At the r2SCAN meta-GGA level, orthorhombic Cs2RhH5 [#42] shows a mean atomic volume of 23.3 A^3/atom.
At the r2SCAN meta-GGA level, L12 Co3Pt shows a total magnetic moment per atom of 1.60 μB per atom.
According to DFT (PBE), tetragonal NaBeAs [#129] has a mean atomic volume of 17.5 A^3/atom. In experiments on NaBeAs (P63/mmc), the volume is 18.85 Å³/atom (diffraction).
At the r2SCAN meta-GGA level, tetragonal PbNd2O2 [#139] shows a mean atomic volume of 23.0 A^3/atom.
At the r2SCAN+U, with Eu²⁺ and U = 5 eV level, EuIF [P4/nmm] shows a position of the lowest unoccupied 4f level (r2SCAN+U) of 11.5 eV and a position of the highest occupied 4f level (r2SCAN+U) of 0.8 eV.
At the DFT (PBE) level, tetragonal LaZnGeH [#129] shows a mass density of 6.63 g/cc, a decomposition energy (negative if stable) of -69 meV/atom, an E_coh of 3.47 eV/atom and an electronic density of states at the Fermi level N(EF) of 0.086 per eV per atom.
According to r2SCAN meta-GGA, cubic KSbKr2F6 [#225] has a mass density of 3.55 g/cc, a decomposition energy (negative if stable) of 22 meV/atom and an E_coh of 3.07 eV/atom.
At the HSE06 hybrid DFT level, tetragonal Tl2PtI2Cl4 [#139] shows a computed energy gap of 1.23 eV.
At the r2SCAN+U+rVV10 level, VBr3 [P63/mcm] shows a largest atom-resolved magnetic moment of 1.79 μ_B, a saturation magnetisation μ_0M_s of 0.00 T and an energy gain of the FM state over the most stable alternative spin configuration of -21 meV per magnetic atom.
At the r2SCAN meta-GGA level, tetragonal Ta2ZnGa2Al3 [#115] shows a rigidity modulus of 105 GPa and a modulus of elasticity of 252 GPa.
At the r2SCAN meta-GGA level, tetragonal Cs2CuCoS2Cl [#119] shows a largest atom-resolved magnetic moment of 2.19 μ_B, a saturation magnetisation μ_0M_s of 0.00 T and an energy gain of the FM state over the most stable alternative spin configuration of -102 meV per magnetic atom.
According to r2SCAN meta-GGA, hexagonal TiNiAl [#194] has a mean atomic volume of 13.9 A^3/atom.
At the r2SCAN+rVV10 level, tetragonal Ti2TaTc2 [#107] shows a total magnetic moment per atom of 0.00 μB per atom.
According to r2SCAN meta-GGA, orthorhombic RhIrO4 [#35] has a mass density of 9.46 g/cc, a decomposition energy (negative if stable) of -5 meV/atom, an E_coh of 4.96 eV/atom and an electronic density of states at the Fermi level N(EF) of 0.38 per eV per atom.
According to r2SCAN meta-GGA, rhombohedral Co4Ga3Ge [#146] has a largest atom-resolved magnetic moment of 0.98 μ_B, a saturation magnetisation μ_0M_s of 0.38 T and a spin polarization ratio at the Fermi energy (absolute value) of 72 %.
At the DFT (PBE) level, hexagonal K3P [#194] shows a mean atomic volume of 36.1 A^3/atom.
At the r2SCAN+rVV10 level, Ba2Mg3CdAs4 [C222] shows a mean atomic volume of 25.6 A^3/atom.
At the r2SCAN meta-GGA level, cubic Fe2TiAl [#225] shows a mean atomic volume of 12.1 A^3/atom.
At the r2SCAN meta-GGA level, monoclinic FeSbO3 [#15] shows a total magnetic moment per atom of 0.00 μB per atom.
At the r2SCAN+U level, cubic Ba2ScUO6 [#225] shows a K0 of 140 GPa.
At the r2SCAN+rVV10 level, cubic La3Au3As4 [#220] shows a computed energy gap of 0.88 eV.
At the r2SCAN meta-GGA level, LiBa2Mg3 [R-3m] shows a formation energy of -0.05 eV/atom.
At the r2SCAN meta-GGA level, Prussian blue analogue CdPd(CN)6 shows a formation energy of 0.46 eV/atom.
According to r2SCAN, quasi-harmonic to first order, cubic Li2NdIn [#225] has an αV/3 at 300 K (r2SCAN) of 19.9 ×10⁻⁶ K⁻¹, an average Grüneisen parameter at 300 K (r2SCAN) of 1.43 and a r2SCAN thermal pressure coefficient at 300 K of 2.50 MPa/K.